Compound  Symmetry  Case  Theory  Remark  Highest zone-center phonon [cm-1]  expt.
CdHgSe$_{2}$  P3m1, trigonal  -  PBEsol  without LO-TO splitting  180  -
NbWSSe3  P3m1  -  GFN1-xTB (tight binding)  without LO-TO splitting  402  -
rock-salt barium sulphide  Fm$\bar{3}$m, cubic  -1% uniaxial strain along [110]  PW91  without LO-TO splitting  143  unstrained BaS (Fm-3m): highest zone-centre phonon 150 cm⁻¹ (infrared reflection TO mode)
Ni$_{5}$CuSn$_{6}$  P$\bar{3}$m1, trigonal  -  PET-OMat-S (machine-learned potential)  without LO-TO splitting  250  -
GaBSb2  P-4m2  -  r2SCAN  without LO-TO splitting  529  -
SrFe2HfO6  Imm2  -  SevenNet-0 (machine-learned potential)  not the ground state; without LO-TO splitting  670  -
SnPb$_{3}$Te$_{4}$  R3m, rhombohedral  -  optB88-vdW  without LO-TO splitting  76  Sn0.25Pb0.75Te (alloy, Fm-3m): highest zone-centre phonon 35.7 cm⁻¹ (film, 300 K, infrared reflectivity)
Ti$_{2}$VCN$_{2}$  P3m1, trigonal  -  PET-OMAD-S (machine-learned potential)  without LO-TO splitting  671  -
ZnSnSSe  P3m1, trigonal  -  PBEsol  without LO-TO splitting  328  -
rock-salt scandium mononitride  Fm$\bar{3}$m, cubic  -  PBEsol  without LO-TO splitting  312  ScN (Fm-3m): highest zone-centre phonon 340.7 cm⁻¹ (film, spectroscopic ellipsometry)
β-silicon carbide  -  -1% uniaxial strain along [001]  PBE  without LO-TO splitting  780  unstrained SiC (3C (zinc blende), F-43m): highest zone-centre phonon 797.5 cm⁻¹ (292 K, FTIR reflectance)
GaAlPAs  Pmm2  -1.6% uniaxial strain along [010]  PBEsol  without LO-TO splitting  428  -
Al$_{2}$PAs  R3m, rhombohedral  -  SevenNet-l3i5 (machine-learned potential)  without LO-TO splitting  401  -
TaNb$_{3}$P$_{4}$  C2, monoclinic  -  PET-OMAD-S (machine-learned potential)  without LO-TO splitting  391  -
zinc-blende indium(III) antimonide  -  -  PET-MAD-S 1.6 (machine-learned potential)  without LO-TO splitting  175  highest zone-centre phonon 184.8 cm⁻¹
Li$_{2}$VNbO$_{6}$  Amm2, orthorhombic  -  PBE  without LO-TO splitting  928  -
osbornite (titanium mononitride)  -  -1% uniaxial strain along [110]  GFN1-xTB (tight binding)  without LO-TO splitting  298  -
γ-TiH  P42/mmc  +2.4% biaxial strain in the (001) plane, other dimensions held  r2SCAN  without LO-TO splitting  1372  -
zinc-blende manganese mononitride  -  -2% biaxial strain in the (110) plane  PBEsol  without LO-TO splitting  586  -
KLaRu$_{2}$O$_{6}$  Amm2, orthorhombic  +3.6% biaxial strain in the (001) plane, other dimensions held  PBEsol  without LO-TO splitting  648  -
hexagonal hafnium diboride  -  at 8 GPa  PET-OMAD-S (machine-learned potential)  without LO-TO splitting  801  -
MgZn4O5  C2/m  -  r2SCAN  without LO-TO splitting  530  -
Cd$_{4}$Se$_{3}$Te  P3m1, trigonal  +3% uniaxial strain along [0001]  LDA  without LO-TO splitting  198  -
Cu$_{2}$SeTe  P$\bar{6}$m2, hexagonal  +0.8% uniaxial strain along [0001]  PET-OMAD-S (machine-learned potential)  without LO-TO splitting  181  -
CaSrZr$_{2}$O$_{6}$  Amm2, orthorhombic  -  rigid-ion Morse (force field)  without LO-TO splitting  909  -
rock-salt tin monotelluride  Fm$\bar{3}$m, cubic  -1.5% biaxial strain in the (001) plane  SevenNet-0 (machine-learned potential)  without LO-TO splitting  39  unstrained SnTe (rock salt, Fm-3m): zone-centre TO phonon 3.2 meV (4 K)
BaCaAu2Si2  Pmm2  -  PET-OMAD-S (machine-learned potential)  without LO-TO splitting  349  -
BaSrTiSnO$_{6}$  F$\bar{4}$3m, cubic  -  rigid-ion Morse (force field)  without LO-TO splitting  833  -
Ca2PbBr6  P-3m1  -  SevenNet-0 (machine-learned potential)  without LO-TO splitting  170  -
K$_{2}$CdSe$_{2}$O$_{6}$  R$\bar{3}$m, rhombohedral  on the lattice of Rb2CdSe2O6  PBEsol  without LO-TO splitting  783  -
TiNb2TaO8  Pm  -  SevenNet-0 (machine-learned potential)  without LO-TO splitting  574  -
defect chalcopyrite cadmium gallium telluride  -  -  LDA  without LO-TO splitting  222  highest zone-centre phonon 234 cm⁻¹ (Raman scattering)